Calculations on Y2LuAs3 in P-3m1 with r²SCAN yield a shear modulus of 60 GPa and a Young's modulus of 144 GPa.
With r2SCAN+U, we obtain for TcAc2NiO6 in P2_1/c a volume of 13.0 Å³ per atom.
Calculations on Pb2AgNaF11 in P-1 with r²SCAN yield a net moment of 0.00 μB per atom.
Calculations on IrTaGe in Pnma with GGA-PBE yield a density of 15.66 g/cm³, a cohesive energy of 6.84 eV/atom and a states at Fermi level of 0.21 per eV per atom.
With r²SCAN, we obtain for Al3CaGeS5 in P-3m1 (remark: the crystal is unstable) an energy to give off solid S of 1.94 eV per S atom.
With r²SCAN, we obtain for Ba2Na2OTe2 in I4/mmm an electronic permittivity by r2SCAN of 4.80.
With r²SCAN, we obtain for Y6Se11 in Pm a shear modulus of 37 GPa and a Young's modulus of 96 GPa.
Calculations on Mn4Cs3F12 in P4/mmm with r²SCAN (remark: the magnetic order is undecided) yield a largest atomic moment of 4.20 μB, a magnetisation of 0.00 T, a size of the spin polarisation at Fermi level of 0.0 % and a lead of parallel spins over the best other order of -3 meV per magnetic atom.
With GGA-PBE, we obtain for gadolinium orthoaluminate perovskite a density of 7.24 g/cm³, an energy above competing phases of 8 meV/atom and a cohesive energy of 6.55 eV/atom. Measurements on it find a density of 7.4 g/cm³ (perovskite, theoretical full density).
With rev-vdW-DF2, we obtain for calcium hafnium sulfide (CaHfS3) in Cmcm a net moment of 0.00 μB per atom.
Calculations on potassium metatitanate (K2TiO3) in Cmc2_1 with r2SCANh yield a theoretical least direct gap of 5.29 eV and a density of 2.54 g/cm³. Experiment gives K2TiO3 (Cmcm) a density of 3.1 g/cm³.
Calculations on NbTaCu6S8 in F-43m (gap: HSE06, wavelength: 589, thickness: 500) with r2SCAN with independent particles and HSE06's gap, where absorption reaches 1 per μm (remark: by direct transitions alone, 0.39 eV above the indirect gap) yield a photon energy at which absorption reaches 1 per μm of 3.13 eV.
Calculations on Cs4CaCr3I12 in Im-3 with r²SCAN yield a splitting of the conduction edge between the spins of 2.24 eV.
With r2SCAN+rVV10, we obtain for CsSiTe3 in Cc an energy of formation of -0.58 eV per atom.
With HSE06, we obtain for BiKRbAs in P2_12_12_1 a theoretical least direct gap of 1.01 eV.
With HSE06, we obtain for Hf3Ag2O7 in P6_3 a volume of 12.8 Å³ per atom.
Calculations on CsCl-type BeTi with r²SCAN yield an energy of formation of -0.16 eV per atom.
With r2SCAN+U, we obtain for LiGeBO4 in I-4 a volume of 10.0 Å³ per atom. Experimentally, LiGeBO4 (I-4) has a volume of 9.99 Å³/atom (diffraction).
Calculations on CoCaGe2 in Cmcm with r²SCAN yield a theoretical band gap of 0.00 eV.
Calculations on uraninite (uranous oxide) with HSE06 yield a theoretical least direct gap of 2.44 eV and a density of 11.03 g/cm³. In the lab, it shows a band gap of 2.3 eV and a density of 10.96 g/cm³ (fcc, crystal density).
Calculations on Ni9O10 in C2/m with r2SCAN+U yield a largest atomic moment of 1.67 μB, a size of the spin polarisation at Fermi level of 100 % and a lead of parallel spins over the best other order of -60 meV per magnetic atom.
With r²SCAN, we obtain for double perovskite OsNiSr2O6 in I4/m a density of 7.16 g/cm³, an energy above competing phases of -32 meV/atom, a cohesive energy of 5.42 eV/atom and a states at Fermi level of 0.46 per eV per atom.
Calculations on PaSiO4 in I41/amd with r²SCAN yield a shear modulus of 65.2 GPa and a Young's modulus of 175 GPa.
With G₀W₀@r2SCAN, we obtain for hexagonal lanthanum sesquioxide (start: r²SCAN) an excess of the least direct gap over the band gap by G0W0 from r2SCAN of 0.15 eV.
With HSE06, we obtain for YLu3O6 in P2_1/m a theoretical band gap of 4.27 eV.
Calculations on FeCsO2 in Pnma with GGA-PBE yield a net moment of 0.00 μB per atom.
Calculations on CoMnO4H in P2_1 with r2SCAN+rVV10 yield a largest atomic moment of 2.38 μB, a magnetisation of 0.00 T and a lead of parallel spins over the best other order of -28 meV per magnetic atom.
Calculations on Li4SnS4 in I41 with r²SCAN yield a theoretical least direct gap of 2.21 eV. Measurements on Li4SnS4 (orthorhombic, Pnma) find a band gap of 3.54 eV.
Calculations on Co2CeB2C in I4/mmm with r²SCAN yield a net moment of 0.00 μB per atom.
With r²SCAN, we obtain for Mg3OC2N4 in P-3m1 a volume of 10.4 Å³ per atom.
Calculations on InLaBa2O5 in P-42m with r²SCAN yield an energy of formation of -2.69 eV per atom.
Calculations on Cd2Cu2Ba2S5 in C2/m with HSE06 yield a theoretical least direct gap of 2.19 eV. Measurements on it find a band gap of 2.21 eV (UV-vis diffuse reflectance).